Simulation summary

| Compound | Space group | System | Theory | Remark | Result | measured |
|---|---|---|---|---|---|---|
| InSb | - | (110) facet, 18.2 Å thick layer | HSEsol | - | valence band maximum below the vacuum level 4.93 eV | ionisation energy = 4.77 eV (single crystal, (110) face, 300 K, p-type, 5e14 cm-3, photoelectric emission) |
| orthorhombic InS | Pnnm | (001) facet, 3.9 Å thick layer | hybrid DFT (HSE06) | - | theoretical Eg (direct) 2.321 eV | bulk InS (orthorhombic, Pnnm): smallest direct gap = 2.58 eV (single crystal, 10 K, optical absorption) |
| Hg3S2Te | P3m1 | (11-20) facet, 6.6 Å thick layer | DFT (PBEsol) | - | valence band maximum below the vacuum level 5.34 eV | - |
| ZnGaInO4 | R3m | - | PBE0@PBE | - | theoretical band gap 3.67 eV | ZnGaInO4 (R-3m): band gap = 3.27 eV (powder, optical gap) |
| InGaN2 | P-4m2 | - | mBJ | - | theoretical band gap 1.42 eV | In0.5Ga0.5N (alloy, wurtzite, P63mc): band gap = 1.75 eV (film, 295 K, optical absorption) |
| Ga2NAs | P3m1 | (11-20) surface, 5.4 Å film | RPBE | - | theoretical band gap 0.58 eV | - |
| RbCs | P21/m | (010) facet, 16.8 Å thick layer | DFT (PBEsol) | - | electron work function 2.18 eV | - |
| beta-RuP4 | - | (001) facet, 18.5 Å thick layer | DFT (PBE) | - | theoretical Eg (direct) 0.476 eV | bulk RuP4 (h, triclinic, P-1): band gap = 0.64 eV (powder, 400 to 550 K, thermal gap, twice the resistivity activation energy, resistivity vs temperature) |
| Ni6CoPt | P4/mmm | - | revPBE | - | DOS within ~0.4 eV of EF 1.417 states/eV per atom; spin polarization near EF -66.54 %; maximum site-projected spin moment 1.819 Bohr magnetons | - |
| TiHfSi4 | F222 | - | DFT (r2SCAN) | - | DOS within ~0.4 eV of EF 0.319 states/eV per atom | - |
| Ga2PSb | R3m | (11-20) facet, 4.1 Å thick layer | PET-OMAD-S (machine-learned potential) | - | specific surface energy 0.48 J m⁻² | - |
| AlIn5N4P2 | Cm | - | DFT (PBE) | - | a-axis length 13.80 Å; b-axis lattice constant 3.664 Å; c lattice constant 8.870 Å; density 5.548 g/cm^3; avg. NN distance rNN 2.172 Å; interaxial angle β in the conventional cell 106.3 deg | - |
| NbTaLi2O6 | R3 | - | DFT (PBEsol) | - | one-third of the trace of the high-frequency dielectric tensor 5.381; n∞ (orientational average) 2.320; birefringence (ne − no) 0.004 | - |
| Zr4AgZn | Cmmm | - | PBE+D2 | doubtful: it includes the strain energy of another functional's geometry | E_mix (ref. ZnZr2 and AgZr2, both I4/mmm) 20.52 meV atom⁻¹ | - |
| galena (PbS) | Fm-3m | (001) facet, 5.9 Å thick layer | HSE06@PBE | - | theoretical Eg (direct) 2.303 eV | bulk PbS (rocksalt, Fm-3m): smallest direct gap = 0.41 eV (300 K, direct) |
| ZnAuHf4 | C2/m | - | DFT (PBEsol) | - | a-axis length 11.82 Å; b-axis lattice constant 3.219 Å; c lattice constant 6.397 Å; density 13.84 g/cm^3; avg. NN distance rNN 2.904 Å; interaxial angle β in the conventional cell 105.7 deg | - |